First-principles data

At the r2SCAN level, W2AlLi3O9 [P3c1] (remark: without LO-TO splitting) shows a highest optical phonon frequency at Γ of 935 cm^-1.

At the r2SCAN+rVV10 level, Lu3H2Br4 [P-3m1] shows an average volume per atom of 21.4 Å3/atom.

At the r2SCAN+rVV10 level, SnSO4Cl2 [P4/n] shows an average volume per atom of 21.5 Å3/atom.

At the r2SCAN+rVV10 level, orthorhombic Ta2NiSe5 (wavelength: 633, thickness: 10) shows a reflectivity R(λ = 633 nm) of 38 %, a plasmonic quality factor −ε1/ε2 at 633 nm of 0.00, a CIE 1976 lightness (L*) of 68, an a* value of 0.00, a CIELAB b* of 4 and a chroma C* of 4.

At the linear response in PBEsol level, Rh2YLu [Fm-3m] shows an electron-phonon coupling constant λ of 0.09.

At the r2SCAN level, Sn2RhBaSb [I4mm] shows an E_f of -0.72 eV/atom.

According to r2SCAN, Y5CaAs4 [P-3m1] has an average volume per atom of 28.3 Å3/atom.

At the r2SCAN level, BeIrFeV [F-43m] shows an E_f of -0.40 eV/atom.

At the r2SCAN+rVV10 level, Cd2OsC6N6 [P-31m] shows a calculated bandgap energy of 2.97 eV.

According to r2SCAN, of the electrons alone, at long wavelengths, LiSbTe2 [R-3m] has a birefringence of 1.028 and a refraction index of 4.150.

At the LDA level, In3Sr [P6_3/mmc] (compare: mixture) shows a calculated LDA band gap of 0.00 eV.

According to r2SCAN+rVV10, AlBiPbTe4 [P-3m1] has an E_f of -0.33 eV/atom.

According to r2SCAN, SnCuHoCl6 [R3] has an electronic part of the relative permittivity (εel) of 3.69, a min ω_opt(Γ) of 46 cm^-1, a highest optical phonon frequency for q → 0 including the nonanalytic term of 290 cm^-1 and an average polar-mode frequency ⟨ω⟩ of 78 cm^-1.

In the lab, CuNd2RbS4 (Cmcm) shows a volume of 24.82 Å³/atom (diffraction). According to r2SCAN, CuNd2RbS4 [Cmcm] has an average volume per atom of 25.3 Å3/atom.

At the r2SCAN level, AcBiF6 [Pm-3] (remark: without LO-TO splitting) shows a highest optical phonon frequency at Γ of 526 cm^-1.

At the HSE06 level, NbTlCl6 [R-3] shows a calculated bandgap energy of 3.11 eV.

According to r2SCAN+D4, Ta2OTe4Br10 [P-1] has a calculated density of 5.16 g/cc and an energy relative to competing phases of 2 meV/atom.

Experimentally, InTlS2 (layered, C2/c) has a band gap of 2.28 eV (fundamental absorption edge). According to HSE06, InTlS2 [I-42d] has a calculated bandgap energy of 2.84 eV.

At the r2SCAN level, AgMo6Se2S6 [R-3] shows an E_f of -0.69 eV/atom.

According to r2SCAN+rVV10, Hg3CuTe2I3 [P1] has an average volume per atom of 34.8 Å3/atom.

According to r2SCAN, Be3Cu2Ru [P4/mmm] has a net spin moment of 0.00 μ_B/atom.

At the r2SCAN+rVV10 level, AlCo2Si2 [P-3m1] shows an E_f of -0.46 eV/atom.

According to r2SCAN, from the optical spectrum, Zr2NCl2 [P-3m1] has a plasma frequency ωp of the free electrons of 4.30 eV.

At the r2SCAN level, BeSrF4 [P2_1/c] shows an average volume per atom of 12.3 Å3/atom.